In experiments on TiO2 (P42/mnm), the volume is 10.39 Å³/atom (diffraction). At the rigid-ion Morse (force field) level, TiO$_2$ (titanium(IV) oxide) (space group #194) shows a volume of 23 Å³ per atom.
According to r²SCAN, In3GaP4 (space group R-3m) has a volume of 20 Å³ per atom.